DFT results

We ran HSE06@PBE on ordered In0.5Ga0.5P(11-20) surface in P3m1 (4.0 Å film) and found that its computed smallest direct gap is 2.685 eV. In experiments on bulk In0.5Ga0.5P (alloy, F-43m), the band gap is 1.9 eV (295 K).
We ran r²SCAN on an atomically thin sheet of BiSb3Se3Te3 in Cm (2 layers) (remark: doubtful) and found that its electron affinity is 4.92 eV.
When Cu2InGaW4O16 in C2 is calculated with CHGNet 0.3.0 (machine-learned potential), the bulk modulus is 104 GPa.
When NiAs-type chromium antimonide(11-20) surface in P6_3/mmc (6.0 Å film) is calculated with GGA-PBE, the work function is 4.45 eV.
We ran RPBE on SnSi7Ge3C5 in Cm and found that its computed band gap is 0.00 eV.
We ran vdW-DF-cx on the (0001) surface of ilmenite CdSnO3 in R-3 (15.0 Å film) (remark: doubtful: it includes the strain energy of another functional's geometry) and found that its surface energy is 0.92 J/m2.
We ran MACE-MPA-0 (machine-learned potential) on epsilon-Ag3Sn and found that its volume is 19.5 Å³/atom. In experiments on it, the volume is 18.49 Å³/atom (diffraction).
We ran SevenNet-l3i5 (machine-learned potential) on a V(Si)^0 center in ordered Sn0.5Si0.5O2 in Cmmm (under +2% of biaxial strain in the (001) plane ({001} on the underlying tetragonal axes), 24-atom cell, from the pure elements) and found that its formation energy is 12.86 eV.
We ran HSE06@PBE on GaAlAsSb(11-20) surface in P3m1 (6.3 Å film) and found that its computed band gap is 1.02 eV.
When an atomically thin sheet of SrBiTe2F is calculated with GGA-PBEsol (remark: doubtful: the k-mesh, or the interpolation on it, may be too coarse), the electron affinity is 4.44 eV.
We ran r²SCAN on magnesium oxide (MgO) and found that its computed band gap is 5.68 eV. In the lab, it shows a band gap of 7.6 eV.
We ran PET-OMat-S (machine-learned potential) on FePt2Ni(1 1 0) surface in Pmmm (6.5 Å film) and found that its surface energy is 1.74 J/m2.
We ran GGA-PBEsol on a V(Ir)^0 center (next to 9 Ir and 3 Ru) in RuIr6 in C2/m (28-atom cell, Ru-rich) and found that its formation energy is 2.28 eV.
When a sheet of PbZrBr6 in P312 (2 layers) is calculated with HSE06@PBE, the computed smallest direct gap is 3.971 eV.
When the (100) surface of PtNiAl2 in Pmn21 (8.3 Å film) is calculated with GGA-PBE, the density of states within about 0.2 eV of the Fermi level is 0.450 states/eV per atom.
When an Al(Pb) center in PbSi2N4 in I-42d (1 in 4) is calculated with DFT-LDA (remark: doubtful), the net spin moment of the cell is 0.972 μB.